First-principles data

BaRuO3 [P321]
functional: r2SCAN
average volume per atom: 15 A^3/atom
experiment: BaRuO3 (R-3m): volume = 13.78 Å³/atom (diffraction)

Ti2Ta3Re3N12 [P-62m]
functional: r2SCAN
average volume per atom: 11 A^3/atom

TlTc2O8 [P-1]
functional: r2SCAN+rVV10
average volume per atom: 16 A^3/atom

WRu2Os [Cmcm]
functional: r2SCAN
average volume per atom: 14 A^3/atom

Sc3C2Cl [P-3m1]
functional: r2SCAN+rVV10
average volume per atom: 15 A^3/atom

SrMgBe4N4 [P4/mcc]
functional: HSE06
average volume per atom: 12 A^3/atom

CaUO4 [Fd-3m]
functional: r2SCAN
average volume per atom: 13 A^3/atom

Ba4AsTe2Br [R-3m]
functional: r2SCAN+rVV10
average volume per atom: 41 A^3/atom